barium tungstate (P2_1/m)
functional: r2SCAN
cell volume per atom: 14.9 Å3/atom

sodium hexahydroxostannate (R-3)
functional: r²SCAN+rVV10
cell volume per atom: 9.2 Å3/atom

AuTe2Cl (Cmcm)
functional: r²SCAN+rVV10
cell volume per atom: 26.7 Å3/atom
observed: volume 26.16 Å³/atom (diffraction)

Cu2SiTe2Se (Cmc2_1)
functional: r2SCAN
cell volume per atom: 24.1 Å3/atom

La4RhO7 (C2/m)
functional: r2SCAN
cell volume per atom: 15.5 Å3/atom

alpha-iron disilicide
functional: r2SCAN
cell volume per atom: 12.2 Å3/atom
observed: volume 12.88 Å³/atom (diffraction)

Ag3CuS2 (I41/a)
functional: r2SCAN
cell volume per atom: 19.2 Å3/atom
observed: Ag3CuS2 (I41/amd): volume 18.41 Å³/atom (diffraction)

HZO (P4/nbm)
functional: r2SCAN
cell volume per atom: 11.1 Å3/atom

Ba3Sb2O6 (P-1)
functional: r2SCAN
cell volume per atom: 20.4 Å3/atom
observed: volume 20.26 Å³/atom (diffraction)

BiCu3S4 (I-42m)
functional: r2SCAN
cell volume per atom: 20.2 Å3/atom

monazite-type yttrium orthophosphate
functional: r2SCAN
cell volume per atom: 11.3 Å3/atom
observed: YPO4 (I41/amd): volume 11.90 Å³/atom (diffraction)

Ba3InRhO6 (R-3c)
functional: r2SCAN
cell volume per atom: 15.8 Å3/atom

rock-salt indium(III) phosphide (Fm-3m)
functional: r2SCAN
cell volume per atom: 20.7 Å3/atom
observed: InP (F-43m): volume 25.41 Å³/atom (diffraction)

silver hexafluorophosphate (Fm-3m)
functional: r2SCAN
cell volume per atom: 16.9 Å3/atom

SrVSiO5 (C2/c)
functional: r²SCAN+U
cell volume per atom: 11.9 Å3/atom

BiScTe3 (R3m)
functional: r²SCAN+rVV10
cell volume per atom: 32.3 Å3/atom